First-principles data

- vanadium nickel arsenide (VNiAs) [Pnma, #62]: r²SCAN largest atomic moment 1.80 μB, magnetisation 0.00 T, size of the spin polarisation at Fermi level 0.00 %, lead of parallel spins over the best other order -71 meV per magnetic atom
- Ni5O4(AsO4)2 [P-1]: r²SCAN (remark: the magnetic order is undecided) largest atomic moment 1.35 μB, magnetisation 0.06 T, size of the spin polarisation at Fermi level 28 %, lead of parallel spins over the best other order -13 meV per magnetic atom
- cobalt copper germanide (Co2CuGe2) [Pmma, #51]: r²SCAN largest atomic moment 0.76 μB, magnetisation 0.16 T, size of the spin polarisation at Fermi level 0.00 %, lead of parallel spins over the best other order 8 meV per magnetic atom
- Fe-I boracite (Fe3B7O13I) [R3c, #161]: r²SCAN+U largest atomic moment 3.40 μB, magnetisation 0.00 T, lead of parallel spins over the best other order -13 meV per magnetic atom
- CaV4O6 [P21/m]: r²SCAN+U largest atomic moment 1.77 μB, magnetisation 0.00 T, lead of parallel spins over the best other order -138 meV per magnetic atom
- Ca2LaRuO6 [Pc]: r²SCAN+rVV10 largest atomic moment 1.59 μB, magnetisation 0.00 T, lead of parallel spins over the best other order -16 meV per magnetic atom
- lutetium manganese titanium oxide (Lu2MnTiO6) [P21/c, #14]: HSE06 largest atomic moment 4.16 μB, magnetisation 0.00 T, lead of parallel spins over the best other order -3 meV per magnetic atom
- magnesium manganese oxide (Mg2Mn3O8) [C2/m, #12]: r²SCAN+U largest atomic moment 2.63 μB, magnetisation 0.00 T, lead of parallel spins over the best other order -3 meV per magnetic atom
- TiMn3 [Cm]: r²SCAN largest atomic moment 3.74 μB, magnetisation 0.00 T, size of the spin polarisation at Fermi level 0.00 %
- lithium iron oxide (Li8Fe4O11) [P1, #1]: PBE0 largest atomic moment 3.96 μB, magnetisation 0.00 T, lead of parallel spins over the best other order -24 meV per magnetic atom
- manganese(II) metasilicate (MnSiO3) [C2/c, #15]: HSE06 largest atomic moment 4.24 μB, magnetisation 0.00 T, lead of parallel spins over the best other order -23 meV per magnetic atom
- lithium manganese oxide (Li8Mn5O10) [P1, #1]: r²SCAN+U largest atomic moment 4.22 μB, magnetisation 0.00 T, lead of parallel spins over the best other order -18 meV per magnetic atom
- K6Na2MnMo6O24·12H2O [R-3m, #166]: r²SCAN+U+rVV10 (remark: the magnetic order is undecided) largest atomic moment 2.71 μB, magnetisation 0.04 T, lead of parallel spins over the best other order 0.0 meV per magnetic atom
- Sc3Co2 intermetallic [R-3, #148]: r²SCAN largest atomic moment 0.79 μB, magnetisation 0.00 T, size of the spin polarisation at Fermi level 0.00 %, lead of parallel spins over the best other order -11 meV per magnetic atom
- Cr2Rh3 intermetallic [Cmcm, #63]: r²SCAN largest atomic moment 2.68 μB, magnetisation 0.00 T, size of the spin polarisation at Fermi level 0.00 %, lead of parallel spins over the best other order -211 meV per magnetic atom
- thorium cobalt silicide (Th3CoSi2) [Pnma, #62]: r²SCAN largest atomic moment 0.76 μB, magnetisation 0.09 T, size of the spin polarisation at Fermi level 21 %, lead of parallel spins over the best other order 18 meV per magnetic atom
- güggenite (Cu2MgO3): r²SCAN+U+rVV10 largest atomic moment 0.64 μB, magnetisation 0.00 T, lead of parallel spins over the best other order -86 meV per magnetic atom [experimental value: ordered moment = 0.32 μB (for Cu, very low temperature)]
- Sc6IrO12 [R-3]: r²SCAN (remark: the magnetic order is undecided) largest atomic moment 1.20 μB, magnetisation 0.16 T, lead of parallel spins over the best other order -5 meV per magnetic atom
- uranium vanadium oxide (UV2O6) [P-31m, #162]: r²SCAN largest atomic moment 1.13 μB, magnetisation 0.45 T, lead of parallel spins over the best other order 6 meV per magnetic atom
- bismuth oxide (Bi16O25) [I-42m, #121]: r²SCAN+rVV10 largest atomic moment 0.49 μB, magnetisation 0.04 T, lead of parallel spins over the best other order 4 meV per magnetic atom
- C1 Fe2 Pr2 Si2 [C2/m, #12]: r²SCAN (remark: 4f moments left out) largest atomic moment 1.64 μB, magnetisation 0.00 T, size of the spin polarisation at Fermi level 0.00 %, lead of parallel spins over the best other order -77 meV per magnetic atom
- iron zinc germanide (Fe14ZnGe) [Cmmm, #65]: r²SCAN largest atomic moment 2.85 μB, magnetisation 2.23 T, size of the spin polarisation at Fermi level 33 %, lead of parallel spins over the best other order 53 meV per magnetic atom
- BiNiO3 [P21/c]: r²SCAN (remark: the magnetic order is undecided) largest atomic moment 1.39 μB, magnetisation 0.21 T, size of the spin polarisation at Fermi level 22 %, lead of parallel spins over the best other order 2 meV per magnetic atom [experimental value: BiNiO3 (P-1): ordered moment = 1.76 μB (for Ni, 5 K, neutron powder diffraction)]
- actinium plutonium oxide (Ac2PuO6) [P-3m1, #164]: r²SCAN (remark: the magnetic order is undecided) largest atomic moment 2.04 μB, magnetisation 0.17 T, lead of parallel spins over the best other order 0.0 meV per magnetic atom
- FeB-type manganese monoboride [Pnma, #62]: r²SCAN largest atomic moment 2.15 μB, magnetisation 1.46 T, size of the spin polarisation at Fermi level 28 %, lead of parallel spins over the best other order 112 meV per magnetic atom [experimental value: saturation moment per atom = 0.9182 μB (powder, magnetometry)]
- bixbyite-type iron sesquioxide: r²SCAN largest atomic moment 3.81 μB, magnetisation 0.00 T, lead of parallel spins over the best other order -214 meV per magnetic atom [experimental value: ordered moment = 3.65 μB (for Fe, 10 K, neutron powder diffraction); Fe2O3 (γ, spinel, Fd-3m): saturation magnetisation = 0.5 T]
- dysprosium cobalt telluride (Dy6CoTe2) [Amm2, #38]: r²SCAN (remark: 4f moments left out) largest atomic moment 0.99 μB, magnetisation 0.00 T, size of the spin polarisation at Fermi level 0.00 %, lead of parallel spins over the best other order -25 meV per magnetic atom
- chromium thorium nitride (Cr2Th3N6) [I4/mmm, #139]: r²SCAN largest atomic moment 1.74 μB, magnetisation 0.00 T, size of the spin polarisation at Fermi level 0.00 %, lead of parallel spins over the best other order -98 meV per magnetic atom
- barium yttrium iron oxide (Ba4Y2Fe2O11) [Pmc21, #26]: r²SCAN largest atomic moment 3.00 μB, magnetisation 0.00 T, lead of parallel spins over the best other order -4 meV per magnetic atom
- Li4Ni3Co(PO4)4 [Pm]: r²SCAN+U largest atomic moment 2.62 μB, magnetisation 0.04 T, lead of parallel spins over the best other order -8 meV per magnetic atom
- Ni3Sn-type Ni3In: r²SCAN largest atomic moment 0.43 μB, magnetisation 0.00 T, size of the spin polarisation at Fermi level 0.00 %, lead of parallel spins over the best other order -5 meV per magnetic atom
- Cr1 O5 P1 [P4/n, #85]: r²SCAN+U+rVV10 largest atomic moment 0.83 μB, magnetisation 0.15 T, lead of parallel spins over the best other order 1 meV per magnetic atom